First-principles data

- MgO in Pm-3m: PET-MAD-S 1.6 (machine-learned potential) average volume per atom 9 Å³ per atom [experiment: MgO (Fm-3m): volume = 9.34 Å³/atom (296 K, diffraction)]
- TiVC in P4/nmm, tetragonal: SOGGA average volume per atom 11 Å³ per atom
- wurtzite GeC in P63mc, hexagonal: WC average volume per atom 12 Å³ per atom
- Y3Sc3AuSi2 in P-62m: r²SCAN average volume per atom 23 Å³ per atom
- rhombohedral Sb, -0.5% isotropic strain within the (11-20) plane: GGA-PBEsol average volume per atom 30 Å³ per atom [experiment: unstrained Sb (R-3m): volume = 30.21 Å³/atom (299 K, diffraction)]
- Zr2Zn3Ge in Pmm2, orthorhombic: N12 average volume per atom 17 Å³ per atom
- TiAu5 in Cmmm, orthorhombic: GGA-PBEsol average volume per atom 17 Å³ per atom
- SnRuGe in F-43m: AM05 average volume per atom 19 Å³ per atom
- RbSrMg4 in F-43m: MS0 average volume per atom 34 Å³ per atom
- TiNiSi in P63mc, hexagonal: LDA average volume per atom 13 Å³ per atom [experiment: TiNiSi (Pnma): volume = 13.19 Å³/atom (diffraction)]
- CaHgCl2 in R-3m, rhombohedral: r2SCAN+SOC average volume per atom 33 Å³ per atom
- Al3Ni2 in Immm, orthorhombic: GGA-PBEsol average volume per atom 13 Å³ per atom
- BaZn2O3 in Immm: PBEsol+D3 average volume per atom 13 Å³ per atom
- A15 Ti3Ir in Pm-3n: r²SCAN average volume per atom 16 Å³ per atom [experiment: volume = 15.71 Å³/atom (diffraction)]
- ZrAu6Al in P4/mmm, tetragonal: GGA-PBEsol average volume per atom 17 Å³ per atom
- TbFCl2 in C2/c: HSE average volume per atom 21 Å³ per atom
- Cs3TlF4 in R3m, rhombohedral, +1% isotropic strain within the (0001) plane: HSE average volume per atom 28 Å³ per atom
- Hg4BeSe4Te in Imm2, orthorhombic: r2SCAN+rVV10 average volume per atom 27 Å³ per atom
- ordered AuMg0.5Zn0.5As in P-4m2, tetragonal: PET-OMat-S (machine-learned potential) (remark: doubtful: it relaxed to a cell whose proportions differ from the given one's by over 8%) average volume per atom 21 Å³ per atom
- K2CaCdSb2 in P-4m2, tetragonal, +1.2% uniaxial deformation along [100]: GGA-PBEsol average volume per atom 34 Å³ per atom
- Pt5Pd3 in R-3m: PET-MAD-S 1.6 (machine-learned potential) average volume per atom 15 Å³ per atom
- CdB in R-3m, rhombohedral: r²SCAN average volume per atom 14 Å³ per atom
- TiIrP in P-62m, hexagonal: HSE average volume per atom 14 Å³ per atom
- AuCu in Pm-3m: GGA-PBEsol average volume per atom 14 Å³ per atom [experiment: AuCu (P4/mmm): volume = 14.39 Å³/atom (diffraction)]